Calculated properties

r²SCAN gives L21 GaMnCo2 a net moment of 1.11 μB per atom. Experiment gives it a saturation moment per atom of 1.012 μB (L21 full Heusler (Cu2MnAl type), magnetometry). r²SCAN gives Zn2LaSi2N (Cmmm, No. 65) (lattice fixed to that of LaMn2Si2N) a density of states within about 0.4 eV of the Fermi level of 0.386 states/eV per atom. PET-OMat-S (machine-learned potential) predicts that MgAgSc2 (Cmcm, No. 63) has a shear modulus (Hill average) of 23.29 GPa, a Young's modulus (Hill average) of 61.84 GPa, a Poisson's ratio (Hill average) of 0.328, a longitudinal speed of sound in a polycrystal of 4.600 km/s, a transverse speed of sound in a polycrystal of 2.330 km/s and an elastic Debye temperature of 279.7 K. N12 predicts that TaLaMg2O6 (R-3, No. 148) (under uniaxial strain of +2% in the [11-20] direction) has a volume of 12.6 Å³ per atom. GGA-PBEsol gives Bi2PtPdTm2 (P-4m2, No. 115) (lattice fixed to that of Tm2PdPtSb2) a net moment of 0.53 μB per atom. PET-OMAD-S (machine-learned potential) predicts that WZnSe4 (Pnc2, No. 30) has a volume of 20.7 Å³ per atom. PET-MAD-S 1.6 (machine-learned potential) predicts that CdTi8 (I4/mmm, No. 139) has a volume of 17.7 Å³ per atom. GGA-PBEsol predicts that B2Al5P7 (R3m, No. 160) has an energy of formation of -0.31 eV per atom. HSE gives RuTaGe (P-6m2, No. 187) a computed band gap of 0.00 eV. PBEsol+DMFT predicts that Cu15Co (P-6m2, No. 187) has a largest lasting moment of a d shell in the paramagnet of 0.924 μB, a largest instantaneous moment of a d shell of 1.564 μB and a mass enhancement of the quasiparticles of 1.506. r²SCAN gives MoV2N (P4/nmm) an elastic constant C44 of 73.40 GPa, a Poisson's ratio (Hill average) of 0.317, a longitudinal speed of sound in a polycrystal of 7.369 km/s, a transverse speed of sound in a polycrystal of 3.818 km/s and an elastic Debye temperature of 561.9 K. GGA-PBEsol predicts that K2CaHfSe4 (P2/m) has a hole mass (harmonic mean over directions) of 0.400 m_e. r²SCAN gives HfSc2Sr3O9 (P-3m1, No. 164) an energy of formation of -3.26 eV per atom. r²SCAN gives SnMg2O3 (P2/m, No. 10) a reflectance at 589 nm of 21.33 %, a refractive index at 589 nm of 2.636, an extinction coefficient at 589 nm of 0.427, a refractive index at 193 nm of 1.937 and an extinction coefficient at 193 nm of 1.008. HISS predicts that IrFe4Ti (F-43m, No. 216) (up-up-down-down spin configuration) (remark: doubtful) has an energy relative to the parallel start of 569.8 meV per Fe atom. r²SCAN predicts that Cu6SbVTe8 (P-4m2) has a volume of 25.4 Å³ per atom. optB88-vdW predicts that SnHfSe4 (P-3m1, No. 164) has a lowest optical phonon at the zone centre (negative if imaginary) of 18.74 cm⁻¹. PBE0 gives LiNbO3-type zinc metastannate ((11-20)-plane biaxial strain: +0.75%) a computed band gap of 3.75 eV. When unstrained ZnSnO3 (R3c) is measured, the band gap is 3.4 eV. M06-SX predicts that pyrite-type platinum(IV) oxide has a computed band gap of 1.99 eV. Experiment gives PtO2 (P-3m1) a band gap of 1.8 eV (nanostructure, quoted from Jin et al.). SevenNet-0 (machine-learned potential) predicts that Ni5VAs (P4/mmm, No. 123) has a bulk modulus of 194 GPa. GGA-PBEsol predicts that Mn3AsCl2Br (Pm, No. 6) ((010)-plane biaxial strain: -1.5%) has a longest distance from As to its first shell of neighbours of 2.464 Å. PBE0 gives K2SBr3Cl3 (Fmm2, No. 42) a computed band gap of 2.93 eV. r²SCAN gives Ca4As2HBr (R3m, No. 160) (20% unlike-species pairs, R3m ordering) an energy relative to the R-3m order with 40% unlike pairs of 130.3 meV/atom. r²SCAN predicts that Zn3Ge (Immm) has a reflectance at 589 nm of 75.90 %, a refractive index at 589 nm of 3.270, an extinction coefficient at 589 nm of 6.004, a refractive index at 193 nm of 0.353 and an extinction coefficient at 193 nm of 2.082.